Task: estimate the GGA-PBEsol result for CdPbO<sub>3</sub> (space group R-3, no. 148).
Answer: lowest optical phonon at the zone centre (negative if imaginary) 86.15 cm⁻¹

Q: What does GGA-PBEsol give for Hg<sub>4</sub>SeTe<sub>3</sub> (space group Pmm2, no. 25)?
A: The formation energy is -0.16 eV per atom.

Q: What does r2SCAN meta-GGA give for Ag<sub>2</sub>BiGaS<sub>4</sub> (space group I-4, no. 82)?
A: The density is 5.225 g/cm³, the mean distance to the nearest neighbour is 2.411 Å, the lattice constant a is 5.851 Å, the lattice constant c is 11.56 Å and the mean distance from the S site to its 4 nearest neighbours is 2.532 Å.

Measurements on Nb (Im-3m) at ambient pressure find a volume of 18.56 Å³/atom (diffraction).
Task: estimate the PET-MAD-S 1.6 (machine-learned potential) result for Nb (space group Fddd, no. 70) (at 3 GPa).
Answer: volume 18.0 Å³ per atom

Q: What does DFT-LDA give for NbCo4Al (space group F-43m) (+0.75% uniaxial strain along [001])?
A: The calculated band gap is 0.00 eV.

Q: What does HSE06 hybrid DFT give for AgTlTe (space group Pnma, no. 62)?
A: The calculated band gap is 1.12 eV.

As measured, VSi2 (P6422) has a resistivity of 66.5 μΩ cm (hexagonal).
Q: What does GGA-PBEsol give for hexagonal VSi<sub>2</sub>?
A: The resistivity at 300 K is 47.7 μΩ cm.

Q: What does HSE06+D3(BJ) give for InGa<sub>3</sub>Te<sub>2</sub>S<sub>2</sub> (space group P3m1, no. 156) (+2.25% shear strain between [1-100] and [11-20])?
A: The calculated smallest direct gap is 0.586 eV, the energy relative to the unstrained cell is 1.295 meV/atom and the shear stress is 0.717 GPa.